Co4MgCaS8 (space group F-43m) | SCAN | atomic volume: 17.5 Å3/atom
VTaN2 (space group P3m1) | LDA | atomic volume: 11.4 Å3/atom
CuZn (space group R-3m) | SevenNet-l3i5 (machine-learned potential) | atomic volume: 13.2 Å3/atom; vs expt.: CuZn (Pm-3m): volume 12.77 Å³/atom (diffraction)
In2Al5AsSb4P2 (space group Cm) | PBEsol | atomic volume: 26.7 Å3/atom
BaSrTi2O6 (space group Fm-3m) | PBEsol+U | atomic volume: 12.4 Å3/atom
BiSb2AsSeTe5 (space group Cm) | PET-MAD-S 1.6+D3(BJ) (machine-learned potential) | atomic volume: 31.3 Å3/atom
cubic barium tin oxide (space group Pm-3m) | r2SCAN+D3(BJ) | atomic volume: 14.1 Å3/atom; vs expt.: volume 13.87 Å³/atom (diffraction)
zinc-blende Si0.5Ge0.5 | LDA | atomic volume: 20.6 Å3/atom
CuPt-ordered In0.5Ga0.5As | PBE | atomic volume: 27.0 Å3/atom
SnHfPb2O6 (space group Amm2) | MACE-MPA-0 (machine-learned potential) | atomic volume: 14.4 Å3/atom
SnTl2Hf4 (space group Cmmm) | PBEsol | atomic volume: 21.6 Å3/atom
Fe3Co3P4 (space group Pmm2) | PBE | atomic volume: 11.7 Å3/atom
Sc2O3 (space group C2/m) | MACE-MPA-0 (machine-learned potential) | atomic volume: 12.4 Å3/atom; vs expt.: Sc2O3 (Ia-3): volume 11.92 Å³/atom (diffraction)
TiC2O6 (space group C222) | PBEsol | atomic volume: 11.4 Å3/atom
InNi2ZrMg (space group Cmmm) | r2SCAN | atomic volume: 16.7 Å3/atom
Cd3Mg3SeTe5 (space group Cm) | LDA | atomic volume: 32.2 Å3/atom
ordered Ge0.75Si0.25 (space group P-4m2) | PET-OMat-S (machine-learned potential) | atomic volume: 22.9 Å3/atom
WZr3O8 (space group P1) | SevenNet-0 (machine-learned potential) | atomic volume: 12.1 Å3/atom
LaCu4Ni (space group Cmmm) | LDA | atomic volume: 14.5 Å3/atom
antimony(III) sulfide (space group C2/m) | PBEsol+D3 | atomic volume: 23.0 Å3/atom; vs expt.: Sb2S3 (Pnma): volume 24.38 Å³/atom (293 K, diffraction)
HfSnSi2O8 (space group I-4m2) | PBE | atomic volume: 11.0 Å3/atom
In2SiGeO7 (space group Cm) | PBE | atomic volume: 13.0 Å3/atom
MnV (space group Pm-3m) | MACE-MPA-0 (machine-learned potential) | atomic volume: 11.9 Å3/atom; vs expt.: volume 12.19 Å³/atom (diffraction)
ordered Hf0.25Zr0.75Se2 (space group C222) | r2SCAN | atomic volume: 26.8 Å3/atom